Computed values

EAM (force field) gives WAu₄ (R3̄m) a bulk modulus of 166 GPa.

MACE-MPA-0 (machine-learned potential) predicts that AgSn2Sb (R-3m) has a bulk modulus of 40 GPa.

DFT-PBEsol gives Sc₂ZnSnN₄ (Pm) a bulk modulus of 138 GPa.

DFT-r2SCAN predicts that NaCuI₆ (P1̄) (using the NaAuI₆ cell parameters) has a bulk modulus of 5 GPa.

GAM predicts that Ga₂Al₄AsBi₅ (P3m1) has a bulk modulus of 34 GPa.

DFT-r2SCAN predicts that Ca3GeSe4 (P4/mmm) (on the lattice of Ca3SnSe4) has a bulk modulus of 44 GPa.

PET-OMat-S+D3(BJ) (machine-learned potential) gives Ag₂SiSe₃ (Cc) a bulk modulus of 40 GPa.

EAM (force field) gives Pt₂Pd₃ (I4/mmm) a bulk modulus of 253 GPa.

BEEF-vdW predicts that Na₅PO₄Te (P4/nmm) has a bulk modulus of 37 GPa.

r2SCAN+D3(BJ) predicts that NbPtSSe₃ (P3m1) has a bulk modulus of 43 GPa.

DFT-r2SCAN gives Co2AgCu3 (P4/mmm) (on the lattice of Pt2AgCu3) a bulk modulus of 85 GPa.

SevenNet-l3i5 (machine-learned potential) predicts that cubic potassium fluorogermanate has a bulk modulus of 18 GPa.

PET-MAD-S 1.6 (machine-learned potential) predicts that Nb₂W₂CN₂ (P1) has a bulk modulus of 284 GPa.

DFT-r2SCAN gives ScMn₂Ga₄ (I4/mmm) a bulk modulus of 74 GPa.

PET-OMat-S (machine-learned potential) gives NbFe2Au8 (C2/m) a bulk modulus of 139 GPa.

SevenNet-0 (machine-learned potential) predicts that MgTaOs₂ (P4/mmm) (remark: doubtful: it relaxed to a cell whose proportions differ from the given one's by over 8%) has a bulk modulus of 176 GPa.

DFT-PBEsol predicts that TiTaCo₄Ir₂ (Pmm2) has a bulk modulus of 274 GPa.

MACE-MPA-0 (machine-learned potential) predicts that Sc₃In (Pm3̄m) has a bulk modulus of 57 GPa.

DFT-r2SCAN predicts that Sr2FeO3H (Immm) has a bulk modulus of 107 GPa.

DFT (LDA) predicts that MgHf₃N (Pm3̄m) has a bulk modulus of 160 GPa.

DFT-PBEsol predicts that Zn₂GeO₄ (zinc orthogermanate) (I4̄2d) has a bulk modulus of 110 GPa. As measured, Zn2GeO4 (R-3) has a bulk modulus of 117.8 GPa (powder, 295 K, synchrotron X-ray diffraction in a diamond anvil cell).

DFT-r2SCAN predicts that Mn3Fe2Ni (P3m1) has a bulk modulus of 102 GPa.

SevenNet-l3i5 (machine-learned potential) gives Y₆Al₃O₂ (I4/mmm) (using the Y₆In₃O₂ cell parameters) a bulk modulus of 54 GPa.

rev-vdW-DF2 gives CH4N2S (P4/nmm) a bulk modulus of 21 GPa.

DFT-r2SCAN predicts that ZrRu₇ (Fm3̄m) has a bulk modulus of 286 GPa.

MACE-MPA-0 (machine-learned potential) predicts that LaRuGeSi (P2₁/m) has a bulk modulus of 110 GPa.

DFT-PBEsol predicts that CaCu₆Ga₂ (P4/mmm) (using the CaCu₆Si₂ cell parameters) has a bulk modulus of 131 GPa.

PET-OMAD-S (machine-learned potential) predicts that Ti₂MoGe₂Si₄ (C222) has a bulk modulus of 149 GPa.

EAM (force field) predicts that MgZr6Al (Amm2) has a bulk modulus of 95 GPa.

SevenNet-0 (machine-learned potential) gives K₂MnF₄ (dipotassium manganese tetrafluoride) (I4/mmm) a bulk modulus of 36 GPa.

MACE-MPA-0 (machine-learned potential) gives LaAuO₂ (Pnnm) a bulk modulus of 72 GPa.

DFT-PBEsol predicts that SrAg₂Al₂ (P4/nmm) has a bulk modulus of 66 GPa.